Computed values

We ran DFT-PBE on manganese aluminum silicide (MnAlSi) (Amm2, #38) and found that its cell volume per atom is 12.3 Å3/atom. Measurements on K4PbO4 (P-1) find a volume of 20.79 Å³/atom (diffraction). We ran DFT-PBE on potassium lead oxide (K<sub>4</sub>PbO<sub>4</sub>) (P-1, #2) (no spin) and found that its cell volume per atom is 21.9 Å3/atom. When GeSi2O6 (P43212) is calculated with DFT-r2SCAN, the cell volume per atom is 14.3 Å3/atom. We ran DFT-HSE06 on lead nickel oxide (PbNiO<sub>3</sub>) (R3c, #161) and found that its cell volume per atom is 11.7 Å3/atom. When cesium copper chloride (Cs<sub>3</sub>CuCl<sub>5</sub>) (P-1, #2) is calculated with r²SCAN+rVV10, the cell volume per atom is 30.6 Å3/atom. When iron chromium titanium oxide (FeCr<sub>2</sub>TiO<sub>6</sub>) (R3, #146) is calculated with DFT-r2SCAN, the cell volume per atom is 9.9 Å3/atom. Measurements on Rb2KScF6 (P21/c) find a volume of 18.17 Å³/atom (150 K, diffraction). When monoclinic Rb<sub>2</sub>KScF<sub>6</sub> is calculated with DFT-HSE06, the cell volume per atom is 18.7 Å3/atom. When bismuth gallium aluminum oxide (Bi<sub>2</sub>GaAlO<sub>6</sub>) (Cm, #8) is calculated with r²SCAN+rVV10, the cell volume per atom is 12.3 Å3/atom. We ran DFT-r2SCAN on intermetallic ScPd<sub>6</sub>Be (P4/mmm, #123) and found that its cell volume per atom is 14.7 Å3/atom. When Cs2Ti2O5 (Fdd2) is calculated with r²SCAN+U, the cell volume per atom is 21.9 Å3/atom. When CaBe<sub>2</sub>(BO<sub>3</sub>)<sub>2</sub> (Fddd, #70) is calculated with DFT-r2SCAN, the cell volume per atom is 9.7 Å3/atom. We ran DFT-r2SCAN on chalcopyrite LiInTe<sub>2</sub> (I-42d, #122) and found that its cell volume per atom is 33.4 Å3/atom. When BaPb3 (R-3m) is calculated with r²SCAN+rVV10, the cell volume per atom is 33.3 Å3/atom. Measurements on Tl3PS4 (Pnma) find a volume of 26.53 Å³/atom (diffraction). We ran r²SCAN+rVV10 on Tl3PS4 (P-1) (no spin) and found that its cell volume per atom is 25.8 Å3/atom. When Fe<sub>2</sub>SeS<sub>3</sub> (Pmn2<sub>1</sub>, #31) is calculated with r²SCAN+rVV10, the cell volume per atom is 14.1 Å3/atom. We ran r²SCAN+rVV10 on NaBrF<sub>4</sub> (I4/mcm, #140) and found that its cell volume per atom is 13.8 Å3/atom.